First-principles data

Calculations on Ag3PdF6 (silver palladium fluoride) (Fmmm) with hybrid DFT (HSE06) yield a maximum magnitude of the atomic-sphere moment μ(Pd) of 0.67 μ_B.

Calculations on GdCrI6 (gadolinium chromium iodide) (C2) with hybrid DFT (HSE06) yield a maximum magnitude of the atomic-sphere moment μ(Gd) of 7.03 μ_B and a maximum magnitude of the atomic-sphere moment μ(Cr) of 3.21 μ_B.

Calculations on Cd5V3O(PO4)6 (C2/c) with hybrid DFT (HSE06) yield a maximum magnitude of the atomic-sphere moment μ(V) of 1.50 μ_B and a maximum magnitude of the atomic-sphere moment μ(O) of 0.10 μ_B.

Calculations on CaNi2O4 (calcium nickel oxide) (Pbcm) with hybrid DFT (HSE06) yield a maximum magnitude of the atomic-sphere moment μ(Ni) of 0.94 μ_B.

Calculations on CaV2O4 (Fddd) with hybrid DFT (HSE06) yield a maximum magnitude of the atomic-sphere moment μ(V) of 1.56 μ_B. In the lab, CaV2O4 (antiferromagnetic low-temperature phase, P21/c) shows an ordered moment of 1.06 μB (for V, neutron powder diffraction).

Calculations on KOs2O6 (Fd-3m) with hybrid DFT (HSE06) yield a maximum magnitude of the atomic-sphere moment μ(Os) of 0.98 μ_B.

With hybrid DFT (HSE06), we obtain for La3BiMn8O20 (lanthanum bismuth manganese oxide) (Pm) a maximum magnitude of the atomic-sphere moment μ(Mn) of 3.30 μ_B.

Calculations on TiO (titanium oxide) (P1) with hybrid DFT (HSE06) yield a maximum magnitude of the atomic-sphere moment μ(Ti) of 1.02 μ_B.